When the (001) face of orthorhombic LaNiGe₂ (lanthanum nickel germanide) [No. 63] (spin polarisation off) is calculated with DFT-r2SCAN, the E_vac − EF is 3.81 eV.

We ran DFT-r2SCAN on the (310) surface of InAl4P5 [Cmc21] and found that its surface energy per unit area is 0.88 J/m².

When trigonal Ti₁₂Pt₂Au₄C₉ (titanium platinum gold carbide) [No. 164] is calculated with DFT-r2SCAN, the ΔEf is -0.85 eV per atom.

We ran RPBE on the (100) surface of Li6Rh4Pt8Ge3Si3 [C2/m] and found that its DFT-RPBE adsorption energy E_ads of O is 0.25 eV, its adsorption energy of CO calculated with the RPBE functional is -1.00 eV and its RPBE adsorption energy of O relative to that of CO is 1.24 eV.

When interstitial H in RbKCu2Te2 [P2/m] is calculated with r2SCAN, against HSE06's band edges, the deepest defect transition level, from the nearer of the VBM and CBM is 0.08 eV and the acceptor level above the VBM is 0.08 eV.

When Fe3PtB2 [P-1] is calculated with DFT-r2SCAN, the maximum local magnetic moment is 3.06 μ_B, the saturation magnetic polarisation Js is 1.41 T, the magnitude of the spin polarization at the Fermi level is 24 % and the magnetic energy difference ΔE = E_other − EFM (lowest-energy other order) is 33 meV per magnetic atom.

We ran DFT-r2SCAN on orthorhombic Sr₃CdB₈S₁₆ [No. 16] and found that its magnetic moment is 0.00 Bohr magnetons per atom.

When monoclinic Ag₁₆Cd₇TcSi₈Te₈Se₂₄ [No. 8] is calculated with r2SCAN+rVV10, the shear modulus of elasticity is 13 GPa and the E is 36 GPa.

When triclinic magnesium molybdate (MgMoO₄) [No. 2] is calculated with DFT-HSE06, the computed smallest valence-to-conduction band separation at the same k-point is 5.62 eV. Measurements on MgMoO4 (C2/m) find an optical gap of 4.97 eV (the energy at which the edge's Urbach tails converge, from 100 to 500 K, by optical absorption, on a single crystal).

We ran DFT-r2SCAN on the (210) face of tetragonal Cd₄BeS₅ (cadmium beryllium sulfide) [No. 82] and found that its surface energy per unit area is 0.47 J/m².

We ran DFT-r2SCAN on NiCu4Al [P-6] and found that its ΔEf is -0.17 eV per atom.

We ran DFT-r2SCAN on YNi7O12 [Im-3] and found that its computed bandgap energy is 0.00 eV.

When CaLa7Bi7TeO32 [P2] is calculated with DFT-r2SCAN, the ΔEf is -2.12 eV per atom.

We ran DFT-r2SCAN on tetragonal lanthanum dicarbide (LaC₂) [No. 140] and found that its magnetic moment is 0.00 Bohr magnetons per atom.

We ran r2SCAN+rVV10 on orthorhombic intermetallic LaIr [No. 63] and found that its bulk elastic modulus is 98 GPa.

We ran DFT-r2SCAN on orthorhombic Mg₃Hf₄Co₄Cu₃Sb₇(010) [No. 44] (spin polarisation off) and found that its E_vac − EF is 4.16 eV.

When monoclinic Mo₉O₂₆ [No. 13] is calculated with r2SCAN+U (remark: the magnetic order is undecided), the maximum local magnetic moment is 0.20 μ_B, the saturation magnetic polarisation Js is 0.00 T and the magnetic energy difference ΔE = E_other − EFM (lowest-energy other order) is 0.0 meV per magnetic atom.

We ran DFT-r2SCAN on orthorhombic intermetallic Mn₇Ni₂Ga₇ [No. 25] and found that its ΔEf is -0.24 eV per atom.

We ran r2SCAN+rVV10 on rhombohedral intermetallic SrThBi₂ [No. 166] and found that its bulk elastic modulus is 47 GPa.

We ran r2SCAN+rVV10 on RaHfS3 [I4/mcm] and found that its atomic volume is 25.0 Å³/atom.

When orthorhombic Cs₂Au₂SnS₄ (cesium gold tin sulfide) [No. 70] is calculated with r2SCAN+rVV10, the computed bandgap energy is 2.33 eV.

We ran DFT-r2SCAN on tetragonal Zr₂Se (zirconium selenide) [No. 129] (remark: the magnetic order is undecided) and found that its maximum local magnetic moment is 0.30 μ_B, its saturation magnetic polarisation Js is 0.00 T and its magnitude of the spin polarization at the Fermi level is 0.00 %.

We ran r2SCAN+rVV10 on monoclinic TlYW₂O₈ (thallium yttrium tungsten oxide) [No. 15] and found that its ΔEf is -2.63 eV per atom.

When the (11-20) surface of Hf2Ru5Ga2 [P3m1] is calculated with DFT-r2SCAN (remark: on (11−20), next to Ga, Hf and Ru), the r2SCAN dissociative adsorption energy of N₂ (adjacent fragments) is -1.54 eV.